r2SCAN meta-GGA predicts that hexagonal Mo₂Ni₃Si in P6₃/mmc has a heat of formation of -0.3 eV atom⁻¹.
r2SCAN meta-GGA gives Mg2NiRhSb2 in P-4m2 a heat of formation of -0.5 eV atom⁻¹.
r2SCAN meta-GGA predicts that cubic SmPt₄In in F4̄3m has a heat of formation of -0.9 eV atom⁻¹.
r2SCAN+rVV10 predicts that monoclinic PdAuSe₄ in C2/m (no spin) has a heat of formation of -0.1 eV atom⁻¹.
r2SCAN meta-GGA predicts that L12-ordered AgAu₃ has a heat of formation of -0.1 eV atom⁻¹.
DFT (PBEsol) gives tetragonal LaInSb in P4/nmm a heat of formation of -0.8 eV atom⁻¹.
r2SCAN meta-GGA gives 21R-SiC a heat of formation of -0.3 eV atom⁻¹. In experiments on SiC (F-43m), the formation enthalpy is -73.1 kJ/mol (give or take 0.033, at 298 K).
r2SCAN meta-GGA gives K2Ti2Si2O in I4/mmm a heat of formation of -0.9 eV atom⁻¹.